DFT results

## rhombohedral AuRbC2N2 (R-3), +1.6% biaxial strain in the (0001) plane
revPBE results
average volume per atom: 30 Å^3/atom
observed: unstrained AuRbC2N2 (C2/c): volume 22.07 Å³/atom (diffraction)